| formula | symmetry | case | method | remark | EA [eV] | observed |
|---|---|---|---|---|---|---|
| Ga3 S1 Te2 | - | 2D sheet | revPBE | - | 3.38 | - |
| titanium(IV) oxide (001) | Pnma | 9.1 Å thick | HSE06 | - | 3.70 | TiO2 (rutile, P42/mnm): electron affinity 4 eV (single crystal, vacuum-reduced n-type, derived using Au work function 4.9 eV, Au Schottky barrier height) |
| InGaSe2 | P63mc | sheet, 1 layer | PBE+D3(BJ) | doubtful | 4.45 | - |
| B1 Ga1 N2 (11-20) | P3m1 | 8.6 Å thick | r²SCAN | - | 2.91 | - |
| Bi1 Ge1 Sb1 Te4 | R3m | 2D sheet, thickness 1 layer | HSE06 | doubtful | 4.18 | - |
| Ga1 In1 Se1 Te1 | Cm | 2D sheet, 2L | r²SCAN | doubtful | 4.14 | - |
| S6 Sn2 Ti1 | - | 2D sheet | PBEsol | - | 5.83 | - |
| Al1 Ga1 In2 P4 (11-20) | P3m1 | 8.1 Å thick | PBE | - | 3.76 | - |
| Cd2SeTe | P3m1 | (11-20) surface, 11.0 Å film | LDA | - | 4.40 | - |
| Al1 O6 Sc1 Y2 (11-20) | P-6m2 | 7.1 Å thick | r2SCAN+D3(BJ) | - | 1.60 | - |
| wurtzite InAs | P63mc | (10-10) surface, 7.4 Å film | PBEsol+D3 | - | 3.94 | InAs (F-43m): electron affinity 4.9 eV |
| halite (common salt) | - | (110) face, 4.0 Å thick | HSE06@PBE | - | 1.81 | NaCl (Fm-3m): electron affinity 0.5 eV (single crystal, from Ag vacuum threshold minus Ag contact barrier, internal photoemission threshold) |
| Cd2 S1 Se2 Zn1 (010) | Cm | 4.2 Å thick | HSE06@PBE | - | 3.53 | - |
| As1 Br2 Cl1 Sb2 | Pmn2<sub>1</sub> | 2D sheet, 2L | MS2 | doubtful: the cells may differ in a second way, such as a distortion that only some of them made, so their differences needn't come from the stated change | 4.39 | - |
| zirconium(IV) oxide | - | (001) slab, ca. 8 Å thick | r²SCAN | - | 1.85 | - |
| lutetium orthoniobate (001) | P2<sub>1</sub> | 10.7 Å thick | PBE | - | 1.32 | - |
| Al2 N3 Y1 (110) | Cmc2<sub>1</sub> | 5.0 Å thick | HSE06 | - | 1.55 | - |
| SrCuP | P63/mmc | (11-20) surface, 6.2 Å film | PBE | - | 3.33 | - |
| half-Heusler yttrium platinum antimonide (110) | - | 13.8 Å thick | HSE06 | - | 3.56 | - |
| aluminium monoxycarbide (11-20) | P-6m2 | 6.9 Å thick | r²SCAN | - | 2.74 | - |
| 3C-SiC | F-43m | (110) surface, 6.1 Å film, hydrogen-capped | PBE | - | 2.70 | - |
| orthorhombic zinc silicon nitride (100) | - | 13.2 Å thick | PBE+D3(BJ) | - | 3.22 | - |
| orthorhombic palladium disulfide | - | 2D sheet, 3L | rev-vdW-DF2 | - | 4.81 | - |
| In2SeS | Pmn21 | (100) surface, 8.1 Å film | LDA | - | 4.85 | - |